## GaAlO3 (No. 160)
rev-vdW-DF2 results
remark: doubtful
κ_l,avg (300 K): 6.687 W/(m·K)
lattice thermal conductivity perpendicular to the c axis at 300 K: 7.738 W/(m·K)
lattice thermal conductivity in the c direction at 300 K: 4.587 W/(m·K)
average lattice thermal conductivity of the isotopically pure crystal at 300 K: 6.706 W/(m·K)

## ordered ZnS0.5Te0.5 (No. 156), at a pressure of 0.5 GPa
PET-OMat-S+D3(BJ) (machine-learned potential) results
κ_l,avg (300 K): 7.284 W/(m·K)
lattice thermal conductivity perpendicular to the c axis at 300 K: 7.814 W/(m·K)
lattice thermal conductivity in the c direction at 300 K: 6.223 W/(m·K)
average lattice thermal conductivity of the isotopically pure crystal at 300 K: 7.517 W/(m·K)

## zinc-blende AlN
PET-MAD-S 1.6 (machine-learned potential) results
κ_l,avg (300 K): 298.3 W/(m·K)
average lattice thermal conductivity of the isotopically pure crystal at 300 K: 298.8 W/(m·K)
measured: AlN (wurtzite, P63mc): thermal conductivity 180 W/(m K) (ceramic)

## wurtzite GaN (P63mc)
PET-OMat-S (machine-learned potential) results
κ_l,avg (300 K): 188.6 W/(m·K)
lattice thermal conductivity perpendicular to the c axis at 300 K: 191.9 W/(m·K)
lattice thermal conductivity in the c direction at 300 K: 181.9 W/(m·K)
average lattice thermal conductivity of the isotopically pure crystal at 300 K: 252.2 W/(m·K)
measured: thermal conductivity 2.3 W/(cm K) (wurtzite), thermal conductivity 2 W/(cm K) (single crystal, 1e+18 carriers per cm³, in the basal plane, 298 K, n-type, laser flash), thermal conductivity 200 W/(m K) (along c)

## BaMg2P2 (No. 164)
PET-MAD-S 1.6+D3(BJ) (machine-learned potential) results
κ_l,avg (300 K): 6.943 W/(m·K)
lattice thermal conductivity perpendicular to the c axis at 300 K: 7.332 W/(m·K)
lattice thermal conductivity in the c direction at 300 K: 6.166 W/(m·K)
average lattice thermal conductivity of the isotopically pure crystal at 300 K: 7.061 W/(m·K)

## zinc-blende CdTe (F-43m)
PET-OMAD-S+D3(BJ) (machine-learned potential) results
κ_l,avg (300 K): 6.001 W/(m·K)
average lattice thermal conductivity of the isotopically pure crystal at 300 K: 6.150 W/(m·K)
measured: thermal conductivity 6.28 W/(m K)

## wurtzite BP (No. 186)
PET-MAD-S 1.6+D3(BJ) (machine-learned potential) results
κ_l,avg (300 K): 446.6 W/(m·K)
lattice thermal conductivity perpendicular to the c axis at 300 K: 462.2 W/(m·K)
lattice thermal conductivity in the c direction at 300 K: 415.3 W/(m·K)
average lattice thermal conductivity of the isotopically pure crystal at 300 K: 481.6 W/(m·K)
measured: BP (F-43m): thermal conductivity 350 W/(m K) (300 K), thermal conductivity 540 W/(m K)

## zinc-blende CdS (No. 216), +3.6% [111] uniaxial strain
PET-OMat-S+D3(BJ) (machine-learned potential) results
κ_l,avg (300 K): 15.70 W/(m·K)
lattice thermal conductivity perpendicular to the c axis at 300 K: 14.57 W/(m·K)
lattice thermal conductivity in the c direction at 300 K: 17.96 W/(m·K)
average lattice thermal conductivity of the isotopically pure crystal at 300 K: 16.52 W/(m·K)
measured: unstrained CdS (P63mc): thermal conductivity 20 W/(m K) (300 K, approximate); unstrained CdS (greenockite, P63mc): thermal conductivity 14 W/(m K) (in the basal plane); unstrained CdS (wurtzite, P63mc): thermal conductivity 0.2 W/(cm K) (along c)

## O3-NaRhO2 (No. 166)
PET-OMat-S (machine-learned potential) results
κ_l,avg (300 K): 30.71 W/(m·K)
lattice thermal conductivity perpendicular to the c axis at 300 K: 42.74 W/(m·K)
lattice thermal conductivity in the c direction at 300 K: 6.636 W/(m·K)
average lattice thermal conductivity of the isotopically pure crystal at 300 K: 30.74 W/(m·K)

## ScAlN2 (R-3m), +1.6% biaxial strain in the (0001) plane
PET-OMAD-S+D3(BJ) (machine-learned potential) results
κ_l,avg (300 K): 23.25 W/(m·K)
lattice thermal conductivity perpendicular to the c axis at 300 K: 23.17 W/(m·K)
lattice thermal conductivity in the c direction at 300 K: 23.43 W/(m·K)
average lattice thermal conductivity of the isotopically pure crystal at 300 K: 23.26 W/(m·K)

## MgCdTe2 (P3m1)
PET-MAD-S 1.6+D3(BJ) (machine-learned potential) results
κ_l,avg (300 K): 4.986 W/(m·K)
lattice thermal conductivity perpendicular to the c axis at 300 K: 5.150 W/(m·K)
lattice thermal conductivity in the c direction at 300 K: 4.660 W/(m·K)
average lattice thermal conductivity of the isotopically pure crystal at 300 K: 5.102 W/(m·K)

## cubic SrF2
PET-OMAD-S (machine-learned potential) results
κ_l,avg (300 K): 7.712 W/(m·K)
average lattice thermal conductivity of the isotopically pure crystal at 300 K: 7.722 W/(m·K)
measured: thermal conductivity 9.9 W/(m K) (295 K)

## ordered Al0.75In0.25P (No. 215)
DFT-PBEsol results
κ_l,avg (300 K): 29.50 W/(m·K)
average lattice thermal conductivity of the isotopically pure crystal at 300 K: 29.58 W/(m·K)

## ordered In0.5Al0.5P0.75As0.25 (No. 156)
PET-OMat-S (machine-learned potential) results
κ_l,avg (300 K): 29.44 W/(m·K)
lattice thermal conductivity perpendicular to the c axis at 300 K: 33.84 W/(m·K)
lattice thermal conductivity in the c direction at 300 K: 20.64 W/(m·K)
average lattice thermal conductivity of the isotopically pure crystal at 300 K: 29.51 W/(m·K)

## alpha-B6O
PET-OMat-S+D3(BJ) (machine-learned potential) results
κ_l,avg (300 K): 229.7 W/(m·K)
lattice thermal conductivity perpendicular to the c axis at 300 K: 240.9 W/(m·K)
lattice thermal conductivity in the c direction at 300 K: 207.2 W/(m·K)
average lattice thermal conductivity of the isotopically pure crystal at 300 K: 268.6 W/(m·K)

## B1 LiCl, at a pressure of 4 GPa
DFT-PBEsol results
κ_l,avg (300 K): 9.396 W/(m·K)
average lattice thermal conductivity of the isotopically pure crystal at 300 K: 9.756 W/(m·K)

## cubic ZnSe
DFT-PBEsol results
κ_l,avg (300 K): 19.48 W/(m·K)
average lattice thermal conductivity of the isotopically pure crystal at 300 K: 20.49 W/(m·K)
measured: thermal conductivity 18 W/(m K) (cubic, single crystal)

## antifluorite Li2Te
DFT-PBEsol results
κ_l,avg (300 K): 8.548 W/(m·K)
average lattice thermal conductivity of the isotopically pure crystal at 300 K: 9.269 W/(m·K)

## zinc-blende AlAs (No. 216), at a pressure of 3 GPa
DFT-PBEsol results
κ_l,avg (300 K): 76.47 W/(m·K)
average lattice thermal conductivity of the isotopically pure crystal at 300 K: 76.47 W/(m·K)
measured: AlAs (F-43m) at ambient pressure: thermal conductivity 98 W/(m K) (300 K)

## rock-salt SrTe
PET-OMat-S (machine-learned potential) results
κ_l,avg (300 K): 7.886 W/(m·K)
average lattice thermal conductivity of the isotopically pure crystal at 300 K: 8.130 W/(m·K)

## ZnO (F-43m)
DFT-PBEsol results
κ_l,avg (300 K): 53.51 W/(m·K)
average lattice thermal conductivity of the isotopically pure crystal at 300 K: 60.03 W/(m·K)
measured: ZnO (P63mc): thermal conductivity 60 W/(m K)

## double perovskite Ba2ZnWO6
PET-OMAD-S (machine-learned potential) results
κ_l,avg (300 K): 3.781 W/(m·K)
average lattice thermal conductivity of the isotopically pure crystal at 300 K: 3.803 W/(m·K)

## YAl2N3 (P-3m1)
DFT-PBEsol results
remark: doubtful
κ_l,avg (300 K): 8.587 W/(m·K)
lattice thermal conductivity perpendicular to the c axis at 300 K: 9.090 W/(m·K)
lattice thermal conductivity in the c direction at 300 K: 7.581 W/(m·K)
average lattice thermal conductivity of the isotopically pure crystal at 300 K: 8.588 W/(m·K)

## cubic GaAs
PET-OMat-S (machine-learned potential) results
κ_l,avg (300 K): 30.80 W/(m·K)
average lattice thermal conductivity of the isotopically pure crystal at 300 K: 31.41 W/(m·K)
measured: thermal conductivity 46 W/(m K) (typical value)